GGA-PBEsol predicts that In_Zn (next to 1 Pd and 9 Zn) in triclinic LaPdZn11 in P-1 (1 out of 22) has an a of 5.095 Å, a cell length b of 6.840 Å, a c lattice constant of 6.860 Å, a mean distance between the dopant and its 10 nearest neighbours of 2.823 Å and an atomic volume change ΔΩ/Ω_0 of 2.269 %.

HISS gives Ni_S (site 2 of 3) in monoclinic TiS3 in P2_1/m (8.33% Ni substitution) a calculated largest eigenvalue gap in the neighborhood of the Fermi level of 0.891 eV and a calculated energy gap between occupied and unoccupied states of 0.891 eV. Experiment gives undoped TiS3 (P21/m) a band gap of 0.9 eV (77 K, photocurrent spectroscopy).

GGA-PBEsol predicts that cubic Ti3Mo5 in Im-3m has an E_form of -0.09 eV atom⁻¹.

GGA-PBEsol gives MgV4O8 in Pm (remark: doubtful: the average over energy may be far from the value at the Fermi level itself, and can even change the other way) a spin polarization P close to the Fermi level of 90.43 %.

PBEsol+DMFT predicts that orthorhombic FeCo5(010) surface in Cmmm (10.5 Å thin film) has a max. long-lived d moment (PM state) of 2.104 Bohr magnetons and a largest instantaneous d-shell moment m_inst of 2.528 Bohr magnetons.

HSE predicts that Si_Al in tetragonal ordered In0.25Ga0.5Al0.25Sb in I-42m (1 out of 5) (remark: doubtful: it includes the strain energy of another functional's geometry) has an energy of substitution of 1.46 eV.

MS0 predicts that a neutral Ni vacancy (next to 2 In, 6 Ni and 3 Sb) in Ni6In2BiSb in P-6m2 (30-atom cell, from the pure elements) (remark: doubtful: it includes the strain energy of another functional's geometry) has an energy of formation of -0.07 eV.

PET-MAD-S 1.6 (machine-learned potential) gives monoclinic Sr2SnTe3 in C2/c an E_form of -1.44 eV atom⁻¹.

r²SCAN predicts that Ge_Si in trigonal Ni6BSi2 in P31m (1 out of 6) has an a of 6.069 Å, a c lattice constant of 2.853 Å, a mean distance between the dopant and its 9 nearest neighbours of 2.393 Å and an atomic volume change ΔΩ/Ω_0 of 1.066 %.

GGA-PBEsol gives hexagonal Ti4AuC2Sb in P-6m2 an elastic constant C33 of 290.4 GPa, an elastic constant C44 of 59.35 GPa, an isotropic Poisson ratio (VRH) of 0.318, a longitudinal wave velocity of the polycrystalline aggregate of 5.646 km s⁻¹, a S-wave velocity of the polycrystalline material of 2.915 km s⁻¹ and a θ_D from the mean sound velocity of 403.1 K.

GGA-PBEsol predicts that Sn_Si in hexagonal CaZnSi in P6_3/mmc (12.5% Sn substitution) has a DOS within ~0.4 eV of E_F of 0.275 states/eV per atom.

r²SCAN predicts that cubic Ti7GaN2 in Fm-3m (remark: doubtful: the average over energy may be far from the value at the Fermi level itself, and can even change the other way) has a DOS within ~0.4 eV of E_F of 0.830 states/eV per atom.

DD-RSH-CAM predicts that Pb substituting for Sn in Sr2SnO4 in Cmce (1 in 4) (remark: doubtful: the cells may differ in a second way, such as a distortion that only some of them made, so their differences needn't come from the stated change) has a calculated largest eigenvalue gap in the neighborhood of the Fermi level of 5.321 eV and a calculated energy gap between occupied and unoccupied states of 5.321 eV. As measured, undoped Sr2SnO4 (Cmce) has an optical gap of 4.6 eV (roughly, at an unstated temperature, by optical absorption).

mTASK gives Hf_Pb in rock-salt PbTe in Fm-3m (1 out of 16) a largest local spin magnetic moment μ_spin of 0.358 Bohr magnetons.

HSE predicts that trigonal CaBi2O6 in P-31m has an E_form of -1.29 eV atom⁻¹.

HSE gives Sn_Si[0] in trigonal SnGeSi in P-3m1 (24-atom supercell) a DOS within ~0.4 eV of E_F of 0.150 states/eV per atom.

GGA-PBEsol gives monoclinic Ba3WO6 in P2_1/c a calculated largest eigenvalue gap in the neighborhood of the Fermi level of 2.843 eV and a calculated energy gap between occupied and unoccupied states of 2.843 eV.

HSE12 gives tetragonal MnNi2Al3(110) surface in P4/mmm (5.9 Å thin film) (remark: doubtful) a work function φ of 4.79 eV.

HSE gives S_Br in orthorhombic Ba3InSe4Br in Fmmm (1 out of 4) (remark: doubtful: a missing or small moment may come from starting with too little spin, or none) a calculated largest eigenvalue gap in the neighborhood of the Fermi level of 3.248 eV and a calculated energy gap between occupied and unoccupied states of 0.000 eV.

MACE-MPA-0 (machine-learned potential) predicts that the (11-20) surface of BaGeOsO6 in P312 (10.3 Å film) has a surface formation energy of 0.48 J/m2.

GGA-PBEsol predicts that rhombohedral Co2PdNi4(11-20) surface in R-3m (5.0 Å thin film) has a surface formation energy of 2.43 J/m2.

HSE predicts that a neutral Rb vacancy in Cs3RbCu2P2 in Pm (32-atom cell) (remark: doubtful: the moment doesn't fit the electron count, so bands are partly filled on this k-mesh) has a calculated largest eigenvalue gap in the neighborhood of the Fermi level of 1.504 eV, a calculated energy gap between occupied and unoccupied states of 0.000 eV, a net spin magnetisation per cell of 0.750 Bohr magnetons and a largest local spin magnetic moment μ_spin of 0.141 Bohr magnetons.

PET-OMat-S (machine-learned potential) predicts that tetragonal Nb5AlSn2 in I4/mcm has a lowest zone-center optical phonon frequency (negative if imaginary) of 32.58 1/cm.

GGA-PBEsol predicts that Mo_Hf in tetragonal ordered Hf0.5Ti0.5Ga in P4/mmm (1 out of 8) has a DOS within ~0.4 eV of E_F of 0.638 states/eV per atom.

GGA-PBEsol gives monoclinic Fe2AlCd11 in Cm a reflectivity at 589 nm of 67.01 %, a refractive index n (λ = 589 nm) of 3.643, an extinction coefficient k at 589 nm of 4.756, a refractive index n (λ = 193 nm) of 0.352 and an extinction coefficient k at 193 nm of 1.699.

HSE03 predicts that NpN in Fm-3m has a largest local spin magnetic moment μ_spin of 2.856 Bohr magnetons. Experimentally, it has an ordered moment of 1.4 μB (for Np).

PET-OMAD-S (machine-learned potential) predicts that a neutral Al interstitial in ScPtAl in Pnma (24-atom cell, from the pure elements) has an energy of formation of 2.10 eV.

GGA-PBEsol predicts that a neutral Hf vacancy (site 2 of 2) in Hf4NbC5 in C2/m (30-atom cell, from the pure elements) (remark: doubtful: it relaxed to a cell whose proportions differ from the given one's by over 8%) has an energy of formation of 8.56 eV.

MACE-MPA-0 (machine-learned potential) predicts that In_Ti (site 1 of 2) in trigonal ordered Hf0.4Zr0.2Ti0.4S2 in P3m1 (1 out of 6) (remark: doubtful: it includes the strain energy of another functional's geometry) has an energy of substitution of 3.33 eV.

r²SCAN gives trigonal Zr3RuZn2(10-10) surface in P-3m1 (8.0 Å thin film) a surface formation energy of 1.77 J/m2.

HISS gives the (11-20) surface of CsYMnBr6 in P312 (14.0 Å film) an electron affinity of 2.58 eV.

HSE gives Zn_Au (6-fold site) in hexagonal LaAu5 in P6/mmm (10% Zn substitution) a DOS within ~0.4 eV of E_F of 0.474 states/eV per atom.